{"compound": "Pd3Se2", "space_group": "R3", "system": "Br substituting for Se, 1 in 14", "method": "DFT-PBEsol", "D(E) averaged from about 0.4 eV below to about 0.4 eV above EF [states/eV per atom]": 0.387}
{"compound": "CaCu3", "space_group": "R-3m", "system": "(11-20) surface, 6.2 Å film", "method": "DFT (r2SCAN)", "mean NN distance [angstrom]": 2.505, "z_max − z_min of the slab's atomic positions [angstrom]": 4.066, "smallest interatomic separation [angstrom]": 2.381}
{"compound": "HfZrGe₂As₂", "space_group": "#99", "system": "substitutional P impurity at the As site (5-fold site), on 1 of 8 sublattice sites", "method": "DFT (r2SCAN)", "substitution energy [eV]": -0.08}
{"compound": "SrSnSeS", "space_group": "#8", "method": "AM05", "remark": "doubtful: it includes the strain energy of another functional's geometry", "formation energy [eV atom⁻¹]": -1.35}
{"compound": "CaSnO₃ (calcium stannate)", "space_group": "#148", "system": "substitutional P impurity at the O site, on 1 of 24 sublattice sites", "expt.": "undoped CaSnO3 (R-3): band gap = 4.4 eV (powder, optical absorption)", "method": "DFT (r2SCAN)", "remark": "doubtful", "theoretical maximum gap around the Fermi energy [eV]": 1.325}
{"compound": "ZrTiNb2N4", "space_group": "P3m1", "system": "(11-20) surface, 4.5 Å film", "method": "MS-B86bl", "remark": "doubtful: it includes the strain energy of another functional's geometry", "E_surf [J m-2]": 2.40}
{"compound": "Nb₂MoAlC₂", "space_group": "#156", "system": "neutral missing Mo atom (3-fold site), relative to the pure elements, supercell of 48 atoms", "method": "r²SCAN+SOC", "remark": "doubtful: it includes the strain energy of another functional's geometry", "formation energy E_f [eV]": 1.15}
{"compound": "Ca₂Pd₆Ga", "space_group": "#12", "system": "substitutional Zn impurity at the Pd site (11-fold site), on 1 of 24 sublattice sites", "method": "hybrid DFT (HSE06)", "substitution energy [eV]": -0.08}